W2AuPd3 (Pmm2) (+2.4% uniaxial strain along [001]) was studied in HSE06, where its computed electronic band gap equals 0.00 eV. Within r2SCAN, NiCo<sub>5</sub> (P2/m) (at the lattice parameters of NiCu<sub>5</sub>) is found to have a mean nearest-neighbor separation of 2.503 angstrom and an average nearest-neighbor distance at the 12-coordinate Co site of 2.513 angstrom. Within evGW@r²SCAN, SbGa<sub>3</sub>Se<sub>4</sub>Te<sub>2</sub> (Cm) is found to have a computed electronic band gap of 1.73 eV. Within r2SCAN, Y<sub>4</sub>O (Pm-3m) is found to have a mean atomic volume of 24.5 Å³ per atom. Within PBEsol, Cu<sub>2</sub>HgGeSSe<sub>3</sub> (Cm) (at 2 gigapascals) is found to have a computed electronic band gap of 0.00 eV. BaGa<sub>3</sub>In (I4mm) was studied in PBEsol, where its mean atomic volume equals 23.8 Å³ per atom. When Mg0.25Zn0.75O (alloy, P63mc) is measured, the band gap is 3.83 eV (film, optical absorption). ordered Mg<sub>0.25</sub>Zn<sub>0.75</sub>O (I-42m) was studied in evGW@r²SCAN, where its computed min. direct gap equals 4.155 eV. ordered Hf<sub>0.5</sub>Zr<sub>0.5</sub>SnO<sub>4</sub> (C2) was studied in HSE06+BSE, where its index of refraction at 589 nm (excitons included) equals 2.219. Within HSE06, YHfN (P-6m2) is found to have a mean density of states in a window of roughly ±0.2 eV centred on E<sub>F</sub> of 0.260 states/eV per atom, a VRH shear modulus G of 83.27 GPa, an aggregate Young's modulus Y (VRH) of 203.6 GPa, an elastic tensor component C<sub>11</sub> of 274.1 GPa, an elastic tensor component C<sub>12</sub> of 76.07 GPa and an elastic tensor component C<sub>13</sub> of 42.36 GPa. Ni<sub>2</sub>InAuSn<sub>2</sub> (P-4m2) was studied in PBEsol, where its compression modulus equals 111 GPa. Ti<sub>2</sub>NbFe<sub>2</sub>Pd (I4/mmm) was studied in HSE06, where its mean atomic volume equals 13.9 Å³ per atom. CuBi<sub>2</sub>F<sub>8</sub> (C2/m) was studied in HSE06, where its enthalpy of formation equals -2.27 eV per atom.